Computed values

We ran PET-OMat-S (machine-learned potential) on titanium dioxide(B) (+0.8% biaxial strain in the (001) plane) and found that its volume is 12.3 Å³ per atom. In experiments on unstrained TiO2 (P42/mnm), the volume is 10.41 Å³/atom (diffraction).
We ran GFN1-xTB (tight binding) on spinel silicon nitride (-1.6% biaxial strain in the (110) plane) and found that its volume is 8.8 Å³ per atom. In the lab, unstrained Si3N4 (P63/m) shows a volume of 10.39 Å³/atom (150 K, diffraction).
We ran SevenNet-l3i5+D3(BJ) (machine-learned potential) on lithium nitride (Li3N) [#191] (+0.5% biaxial strain in the (0001) plane) and found that its volume is 10.7 Å³ per atom. In the lab, unstrained Li3N (P6/mmm) shows a volume of 11.36 Å³/atom (diffraction).
We ran rev-vdW-DF2 on α-SnO [P4/nmm] (started as Cmce) and found that its volume is 17.9 Å³ per atom. In the lab, it shows a volume of 18.13 Å³/atom (296 K, diffraction).
When PNbS4 [#187] is calculated with PBE+D3(BJ), the volume is 18.0 Å³ per atom.
When GaAlSc3N5 [#44] (+2.25% biaxial strain in the (010) plane) is calculated with MACE-MPA-0 (machine-learned potential), the volume is 10.9 Å³ per atom.
When fluorite thorium dioxide (+1% biaxial strain in the (001) plane) is calculated with PBEsol+D3(BJ)-ATM, the volume is 14.3 Å³ per atom. In experiments on unstrained ThO2 (Fm-3m), the volume is 14.63 Å³/atom (diffraction).
When Mo2W2S7Se [#6] is calculated with GFN1-xTB (tight binding) (remark: doubtful: it relaxed to a cell whose proportions differ from the given one's by over 8%), the volume is 17.5 Å³ per atom.
When Hf2InLiO6 [#146] (+1% uniaxial strain along [0001]) is calculated with MACE-MPA-0 (machine-learned potential), the volume is 12.6 Å³ per atom.
We ran PET-MAD-S 1.6 (machine-learned potential) on AlSc4BN6 [#156] and found that its volume is 12.5 Å³ per atom.
When Hf3Zr4Sn [Pmm2] (+1.5% uniaxial strain along [001]) is calculated with MACE-MPA-0 (machine-learned potential), the volume is 22.8 Å³ per atom.
When Sn3Hf2O10 [#166] is calculated with RPBE, the volume is 11.7 Å³ per atom.
When InNi2Sb [#31] is calculated with PET-OMat-S (machine-learned potential), the volume is 17.0 Å³ per atom.
We ran PBE on NbTa2HfN4 [#65] (at 6 GPa) and found that its volume is 10.8 Å³ per atom.
When 2H-silicon carbide (started as wurtzite) is calculated with LDA, the volume is 10.2 Å³ per atom. As measured, SiC (P63mc) has a volume of 10.34 Å³/atom (diffraction).
We ran PBE+D3(BJ) on GaInPAs [#156] (-3% uniaxial strain along [0001]) and found that its volume is 23.9 Å³ per atom.
We ran PBEsol on TiZrN2 [#8] and found that its volume is 10.7 Å³ per atom.
We ran PBE on Zr3Co3GeSi2 [P-62m] and found that its volume is 15.1 Å³ per atom.
We ran PBEsol on Hg-1223 (Cu3Ca2Ba2HgO8) (+1.5% biaxial strain in the (100) plane) and found that its volume is 15.0 Å³ per atom.
When AlGa2Ni2Gd [#191] is calculated with PBE+U, the volume is 16.1 Å³ per atom.
We ran EAM (force field) on Al5PtNi [#160] (remark: doubtful: it relaxed to a cell whose proportions differ from the given one's by over 8%) and found that its volume is 15.4 Å³ per atom.
When Hg2CdMg2Te5 [#119] is calculated with MACE-MPA-0 (machine-learned potential), the volume is 36.1 Å³ per atom.
We ran SevenNet-0 (machine-learned potential) on alpha-cristobalite silica [#92] and found that its volume is 15.4 Å³ per atom. When it is measured, the volume is 14.35 Å³/atom (diffraction).
We ran LDA on Sc4InN5 [R-3m] and found that its volume is 11.2 Å³ per atom.